We ran GGA-PBEsol on IrPtCoAl3 [P4mm] (-1.6% uniaxial strain along [100]) and found that its average volume per atom is 13 Å^3/atom.
When cubic YCuCs$_2$Br$_6$ [Fm$\bar{3}$m] is calculated with GGA-PBEsol, the average volume per atom is 32 Å^3/atom.
We ran GGA-PBE on monoclinic NiPt$_3$Ge$_2$Si$_2$ [Pm] (+1.6% biaxial strain in the (010) plane) and found that its average volume per atom is 16 Å^3/atom.
When cubic cuprous oxide [Pn$\bar{3}$m] (+3% uniaxial strain along [111]) is calculated with GGA-PBE, the average volume per atom is 13 Å^3/atom. Experimentally, unstrained Cu2O (Pn-3m) has a volume of 12.96 Å³/atom (diffraction).